Computed values

SnHfO4 [P-4m2], pressure: 3 GPa by GW (G0W0@PBEsol) -> computed minimum vertical band gap 3.535 eV
MoCrMg2O8 [I-4m2] by r2SCAN (remark: doubtful) -> computed minimum vertical band gap 2.633 eV
ordered Mg0.5Hg0.5F2 [Cmmm], biaxially strained by -0.8% in the (100) plane by HSE06@PBE -> computed minimum vertical band gap 4.394 eV
calcite-type indium borate by PBE -> computed minimum vertical band gap 3.028 eV
cubic spinel cadmium indate, biaxially strained by +1.5% in the (001) plane by PBE+D3(BJ) -> computed minimum vertical band gap 1.109 eV
α-SnO [P4/nmm] by LDA (remark: doubtful: the gap is so narrow that the bands may be crossed or inverted) -> computed minimum vertical band gap 1.861 eV; vs measured: smallest direct gap 2.27 eV
ordered In1.5Al0.5O3 [R3], biaxially strained by +2.4% in the (0001) plane by HSE06@PBE -> computed minimum vertical band gap 2.882 eV
GeSi2N4 [R3m], -1.5% uniaxial strain along [0001] by PBE -> computed minimum vertical band gap 2.603 eV
TaY3O7 [Cmcm], biaxially strained by +2% in the (001) plane by PBE -> computed minimum vertical band gap 3.539 eV
HfSiC2 [P63mc] by PBE -> computed minimum vertical band gap 1.119 eV
CuAu-I ordered InGaAs2 [P-4m2] by HSEsol -> computed minimum vertical band gap 0.279 eV; vs measured: Ga0.5In0.5As (alloy, F-43m): band gap 0.75 eV
epsilon-InSe [P-6m2] by GW (G0W0@PBE) -> computed minimum vertical band gap 0.864 eV; vs measured: band gap 1.31 eV (4 K, near-band-edge photoluminescence peak)
beta-tridymite silica [P63/mmc], biaxially strained by -2.4% in the (0001) plane by PBE0@PBE -> computed minimum vertical band gap 7.813 eV; vs measured: unstrained SiO2 (P42/mnm): optical gap 8.75 eV (single crystal, 290 K, optical absorption threshold)
CsAgO [Cmcm] by HSE06 -> computed minimum vertical band gap 2.541 eV
ordered In0.5Al0.5P0.5As0.5 [Pmm2], biaxially strained by -3% in the (001) plane by PBE0@PBE -> computed minimum vertical band gap 2.335 eV
monoclinic aluminum niobate, ε_[100] = +2.4%, uniaxial by PBE -> computed minimum vertical band gap 3.850 eV
zinc-blende cadmium sulfide [F-43m], biaxially strained by -0.75% in the (110) plane by GW (G0W0@PBE) -> computed minimum vertical band gap 1.923 eV; vs measured: unstrained CdS (cubic, F-43m): band gap 2.41 eV
BiLi2AsF12 [P-1] by r2SCAN -> computed minimum vertical band gap 3.928 eV
ordered Ge0.25Si0.75O2 [Fmm2], pressure: 6 GPa by HSE06@PBE -> computed minimum vertical band gap 6.882 eV
ordered Ga0.5Al0.5N [R-3m], at the lattice parameters of ScAlN2 by r2SCAN -> computed minimum vertical band gap 2.313 eV
α-cristobalite germanium dioxide, under biaxial strain of -2.4% in the (001) plane, other dimensions fixed by HSE06 -> computed minimum vertical band gap 4.978 eV; vs measured: unstrained GeO2 (rutile, P42/mnm): band gap 4.68 eV
cinnabar-type cadmium telluride [P3121], biaxially strained by -3% in the (10-10) plane by RPBE (remark: doubtful: the gap is so narrow that the bands may be crossed or inverted) -> computed minimum vertical band gap 0.067 eV; vs measured: unstrained CdTe (F-43m): band gap 1.5 eV (bulk)
ordered LiTa0.5Nb0.5O3 [R-3] by HSE06@PBE -> computed minimum vertical band gap 4.857 eV
ordered Sn0.5Ge0.5S [Pmn21] by GLLB-SC -> computed minimum vertical band gap 1.833 eV